DFT results

compound  space group  theory  result  expt.
beta-TeO2  Pbca  HSE06  calculated energy gap 3.61 eV  optical gap 3.7 eV (optical absorption)
HfTiIr2As2  R3m  r²SCAN+rVV10  mass per unit volume 11.78 g/cm³; energy above the convex hull of competing phases 11 meV atom⁻¹; cohesive energy per atom 6.44 eV per atom  -
D023-ZrGa3  I4/mmm  anisotropic Eliashberg theory in r²SCAN  superconducting transition temperature from anisotropic Eliashberg theory with the r2SCAN functional 0.0 K  -
Ca2BN2(N3)  C2/m  r2SCAN  formation enthalpy -0.84 eV per atom  -
SmThB4C4  P4/m  r2SCAN  formation enthalpy -0.48 eV per atom  -
Cd(NH3)2Br2  C2/m  r²SCAN+D4  mass per unit volume 3.44 g/cm³; energy above the convex hull of competing phases -72 meV atom⁻¹  -
NaI3Br3  P1  DD-RSH-CAM with spin-orbit coupling  calculated energy by which the lowest direct gap exceeds the band gap with the DD-RSH-CAM functional 0.02 eV  -
Ti3Se4  P6_3/m  r2SCAN  atomic volume 21.8 Å^3/atom  -